PBE+D3(BJ) run on CuSbS2 (100) surface (Pnma), slab thickness = 9.0 Å (remark: doubtful: it includes the strain energy of another functional's geometry) finished: surface energy = 0.67 J/m²
r2SCAN run on ordered Ge1.5Sn1.5N4 (C2) finished: mean electron mass = 0.15 electron masses
PBEsol run on AgCoSi4 (R-3m), neutral Co_{Si} defect (10-fold site), supercell size: 24 atoms, reference: pure elements finished: defect formation energy = -0.15 eV
PBEsol run on Al4Co3 (001) surface (C2/m), slab thickness = 9.0 Å finished: surface energy = 1.87 J/m²
WC run on w-BN, neutral H_{i} defect, supercell size: 36 atoms, chemical potential limit: B-rich (remark: doubtful: it includes the strain energy of another functional's geometry) finished: defect formation energy = 5.25 eV
PET-OMAD-S (machine-learned potential) run on CsRbCd8As6 (P2/m) finished: transverse speed of sound in a polycrystal = 1.751 km/s, elastic Debye temperature = 193.8 K
r2SCAN run on Te (Pm-3m), (001) surface, 6.4 Å film finished: surface energy = 0.26 J/m²
SevenNet-0 (machine-learned potential) run on LiInO (P4/mmm), N_{O} defect, 1-in-8 replacement finished: substitution energy = 4.11 eV
PBEsol run on NaNO2 (010) surface (Imm2), slab thickness = 13.5 Å finished: surface energy = 0.35 J/m²
PBE run on RuNi (101) surface (P4/mmm), slab thickness = 8.5 Å finished: density of states within about 0.2 eV of the Fermi level = 1.550 states/eV per atom
r2SCAN run on CsAuO (I4/mmm), F substituting for O, 25% F finished: net spin moment of the cell = 1 μB, largest spin moment on one atom = 0.163 μB
HSE06@PBE run on ordered Sn0.5Si0.5O2 (010) surface (Cmmm), slab thickness = 9.7 Å finished: electron affinity = 5.26 eV
PBE run on α-Ta, Zr_{Ta} defect, 1-in-32 replacement finished: substitution energy = 0.51 eV
PBEsol run on rutile CrO2 (100) surface, slab thickness = 8.8 Å finished: work function = 6.02 eV
LDA run on Hf3ZrTi2N6 (P-1), V substituting for Ti, 1 in 4 (remark: doubtful: it includes the strain energy of another functional's geometry) finished: substitution energy = 1.87 eV
r2SCAN+D4 run on ordered In0.5Ga0.5S, neutral Va_{S} defect (next to 3 In) in a sheet, supercell of 36 atoms finished: calculated widest gap near the Fermi level = 1.485 eV, calculated gap between filled and empty levels = 1.485 eV
PBE run on Zn2Cd3MgTe6 (P3m1), neutral Va_{Te} defect (site 6 of 6), supercell of 36 atoms finished: calculated widest gap near the Fermi level = 0.775 eV, calculated gap between filled and empty levels = 0.775 eV
HSE06@PBE run on HfZrO4 (P-4m2), neutral Zr interstitial, under -1% of biaxial strain in the (001) plane, 24-atom cell finished: calculated widest gap near the Fermi level = 3.018 eV, calculated gap between filled and empty levels = 1.625 eV
r2SCAN run on Na3BiO4 (P2/c), neutral O vacancy (4-fold site), 32-atom cell finished: largest shift of a host atom = 0.245 Å
vdW-DF2 run on Cu2Sb-type AlMnGe (100) surface (P4/nmm), slab thickness = 5.8 Å finished: density of states within about 0.2 eV of the Fermi level = 0.820 states/eV per atom, spin polarisation near the Fermi level = -23.06 %, largest spin moment on one atom = 2.905 μB
LDA run on CuSr2O4 (I4/mmm), Ni_{Cu} defect, 1-in-5 replacement finished: substitution energy = -1.03 eV
PBEsol run on TiO2-II (Pbcn) finished: calculated widest gap near the Fermi level = 2.624 eV, calculated gap between filled and empty levels = 2.624 eV [lab value: TiO2 (Pbcn): optical gap 3.18 eV (nanostructure, roughly, taken as an indirect gap, at an unstated temperature, by EELS and diffuse reflectance, on a nanocrystalline powder)]
PET-OMat-S (machine-learned potential) run on costibite (CoSbS), (100) face, slab thickness = 9.0 Å finished: surface energy = 0.95 J/m²
PBE run on hcp Au (10-10) surface (P6_3/mmc), slab thickness = 10.1 Å finished: density of states within about 0.4 eV of the Fermi level = 0.345 states/eV per atom
PBEsol run on ZrHfBa2O6 (Fm-3m) finished: calculated widest gap near the Fermi level = 3.341 eV, calculated gap between filled and empty levels = 3.341 eV
PBE run on SnPbSe2 (11-20) surface (R-3m), slab thickness = 8.7 Å finished: ionization potential = 4.56 eV
PBEsol run on FeSi-type CrSi (001) surface, slab thickness = 4.5 Å (remark: doubtful) finished: surface energy = 2.14 J/m²
WC run on body-centered cubic Nb (001) surface, slab thickness = 19.6 Å (remark: doubtful: it includes the strain energy of another functional's geometry) finished: surface energy = 2.58 J/m² [lab value: Nb (Im-3m): mean surface energy 2.1 J/m² (high temperature, near melting point)]
r2SCAN run on Al2Zr5C3 (R-3m), B_{C} defect (site 1 of 2), 1-in-9 replacement finished: density of states within about 0.4 eV of the Fermi level = 0.333 states/eV per atom
PBE run on antifluorite Mg2Sn (Fm-3m), (111) surface, 11.7 Å film (remark: doubtful: it includes the strain energy of another functional's geometry) finished: surface energy = 0.44 J/m²
r2SCAN run on Ti6BGa2 (P-62m) finished: energy of formation = -0.50 eV per atom
PBEsol run on Ta3Nb5N8 (Pm), Zr substituting for Nb (site 1 of 5), 1 in 10 finished: lattice constant a = 5.136 Å, lattice constant b = 5.519 Å, lattice constant c = 5.932 Å, mean distance from the doped site to its 6 nearest neighbours = 2.241 Å, change in volume per atom = 0.666 %